CeVO3 (Pm-3m); TPSS (remark: doubtful); atomic volume: 11.6 Å^3/atom; vs experiment: volume 11.86 Å³/atom (diffraction)
aluminum indium arsenide Al3InAs4 (P-43m), +0.5% [110] uniaxial strain; MACE-MPA-0+D3(BJ) (machine-learned potential); atomic volume: 24.1 Å^3/atom
Au-Ni-Sn compound Au2Ni3Sn2 (Cm), -2.4% [010] uniaxial strain; PET-OMat-S (machine-learned potential); atomic volume: 16.8 Å^3/atom
Ag2TaNbO6 (R3), +1% biaxial strain in the (0001) plane; GGA-PBEsol; atomic volume: 12.1 Å^3/atom
tungsten molybdenum nitride WMoN2 (P-3m1); PET-OMAD-S (machine-learned potential); atomic volume: 9.9 Å^3/atom
MgCdS2 (R3m); GGA-PBE; atomic volume: 24.5 Å^3/atom
NbTa2AsO10 (Pm), under an applied pressure of 10 GPa; GGA-PBE; atomic volume: 12.9 Å^3/atom
SnBaO2S (P4/mmm), under an applied pressure of 8 GPa; CHGNet 0.3.0 (machine-learned potential); atomic volume: 17.1 Å^3/atom
lithium titanium tungsten oxide Li2TiWO6 (R3), -1.5% [0001] uniaxial strain; GGA-PBE; atomic volume: 10.3 Å^3/atom
hafnium titanium oxide HfTiO4 (P-4m2); BLYP; atomic volume: 11.2 Å^3/atom
YHF (F-43m), under an applied pressure of 4 GPa; GGA-PBE; atomic volume: 12.7 Å^3/atom
rock-salt HfN, +3.6% (111) biaxial strain; GGA-PBE; atomic volume: 12.1 Å^3/atom; vs experiment: unstrained HfN (Fm-3m): volume 11.53 Å³/atom (diffraction)
zinc tin oxide ZnSnO3 (P2/c), -3% (001) biaxial strain; MACE-MPA-0+D3(BJ) (machine-learned potential); atomic volume: 10.9 Å^3/atom
titanium selenide TiSe (Pnma), +2.4% [100] uniaxial strain; GGA-PBEsol; atomic volume: 16.9 Å^3/atom; vs experiment: unstrained TiSe (Pnma): volume 17.56 Å³/atom (diffraction)
TaNbN2 (C2/m), -1.5% biaxial strain in the (001) plane; GGA-PBEsol; atomic volume: 10.2 Å^3/atom
zirconium sulfide ZrS2 (Pca2_1); r²SCAN; atomic volume: 20.2 Å^3/atom
cubic ZrSrO3 (Pm-3m), under an applied pressure of 2.5 GPa; PET-OMat-S+D3(BJ) (machine-learned potential); atomic volume: 14.1 Å^3/atom; vs experiment: ZrSrO3 (Pnma) at ambient pressure: volume 13.79 Å³/atom (diffraction)
barium strontium titanium oxide BaSr2Ti3O9 (P-3m1); MACE-MPA-0+D3(BJ) (machine-learned potential); atomic volume: 12.3 Å^3/atom
Li-In compound LiIn (Fd-3m); GGA-PBE; atomic volume: 20.5 Å^3/atom; vs experiment: volume 19.53 Å³/atom (diffraction)
Ga2AlInO6 (R3); GGA-PBEsol; atomic volume: 10.1 Å^3/atom
BaIn2Si2 (P4mm); PET-OMat-S (machine-learned potential); atomic volume: 32.6 Å^3/atom
NiMgPCl (I-4m2); GGA-PBE; atomic volume: 17.9 Å^3/atom
Nb-Cr-Mo compound NbCrMo (P3m1); GGA-PBEsol; atomic volume: 14.7 Å^3/atom
ZrSiO4 (Pmc2_1); GGA-PBEsol; atomic volume: 17.1 Å^3/atom; vs experiment: ZrSiO4 (I41/amd): volume 10.94 Å³/atom (diffraction)